{"formula": "tetragonal LiGaS₂", "sg": "I4̄2d, tetragonal", "experiment": "LiGaS2 (Pna21): volume = 20.01 Å³/atom (diffraction)", "xc": "DFT-HSE06", "average volume per atom [A^3/atom]": 20.0}
{"formula": "orthorhombic AgAuCu₄Ga₂Te₈", "sg": "Imm2, orthorhombic", "xc": "MACE-MPA-0 (machine-learned potential)", "average volume per atom [A^3/atom]": 28.6}
{"formula": "tetragonal Zr₅RhZn₄", "sg": "P4/mmm, tetragonal", "xc": "DFT-PBEsol", "average volume per atom [A^3/atom]": 17.7}
{"formula": "tetragonal ordered In₀.₅Al₀.₅Sb", "sg": "P4̄m2, tetragonal", "xc": "DFT-PBEsol", "average volume per atom [A^3/atom]": 31.8}
{"formula": "Ca4In2Ga2PN3", "sg": "I4mm", "xc": "DFT-PBEsol", "average volume per atom [A^3/atom]": 18.8}
{"formula": "FrK2AgAu2Bi2", "sg": "C2/m", "xc": "GAM", "average volume per atom [A^3/atom]": 38.1}
{"formula": "Hf3CP", "sg": "Cmcm", "xc": "DFT-r2SCAN", "average volume per atom [A^3/atom]": 15.9}
{"formula": "SnB2O3F2", "sg": "P31m", "xc": "rVV10", "average volume per atom [A^3/atom]": 10.6}
{"formula": "hexagonal In₃P₂As", "sg": "P6₃mc, hexagonal", "xc": "DFT-r2SCAN", "average volume per atom [A^3/atom]": 26.6}
{"formula": "Ta6W5Co", "sg": "Immm", "xc": "DFT-r2SCAN", "average volume per atom [A^3/atom]": 16.4}
{"formula": "monoclinic Pd₅Ge", "sg": "C2/m, monoclinic", "xc": "DFT-r2SCAN", "average volume per atom [A^3/atom]": 14.9}
{"formula": "tetragonal HfPd₂Ag", "sg": "P4/mmm, tetragonal", "xc": "DFT-PBEsol", "average volume per atom [A^3/atom]": 16.5}
{"formula": "orthorhombic RbNa₂SbO₄", "sg": "I222, orthorhombic", "xc": "DFT-PBEsol", "average volume per atom [A^3/atom]": 17.0}
{"formula": "cubic TiW₂Mn", "sg": "F4̄3m, cubic", "xc": "DFT-r2SCAN", "average volume per atom [A^3/atom]": 14.5}
{"formula": "monoclinic Al₁₀As₃P₅Sb₂", "sg": "Pm, monoclinic", "xc": "DFT-PBEsol", "average volume per atom [A^3/atom]": 18.0}
{"formula": "MgGe2I6", "sg": "C2/m", "xc": "rVV10", "average volume per atom [A^3/atom]": 36.1}
{"formula": "monoclinic Bi₇SbP₆Se₂", "sg": "Cm, monoclinic", "xc": "DFT-PBEsol", "average volume per atom [A^3/atom]": 25.2}
{"formula": "tetragonal MgAg₂GeTe₄", "sg": "I4̄2m, tetragonal", "xc": "DFT-PBEsol", "average volume per atom [A^3/atom]": 31.1}
{"formula": "Si7C", "sg": "I-42m", "xc": "DFT-PBEsol", "average volume per atom [A^3/atom]": 17.0}
{"formula": "γ-Ni₂SiO₄", "experiment": "volume = 9.30 Å³/atom (296 K, diffraction)", "xc": "MACE-MPA-0 (machine-learned potential)", "average volume per atom [A^3/atom]": 9.6}
{"formula": "tetragonal ZrInAl₂", "sg": "I4̄m2, tetragonal", "xc": "DFT-PBEsol", "average volume per atom [A^3/atom]": 18.7}
{"formula": "monoclinic TiNiSnS₃", "sg": "P2₁/m, monoclinic", "xc": "rVV10", "average volume per atom [A^3/atom]": 19.3}
{"formula": "rhombohedral Li₃MgO", "sg": "R3̄m, rhombohedral", "xc": "DFT-PBEsol", "average volume per atom [A^3/atom]": 13.6}
{"formula": "KMg2Cd2As3", "sg": "R-3m", "xc": "DFT-PBEsol", "average volume per atom [A^3/atom]": 25.1}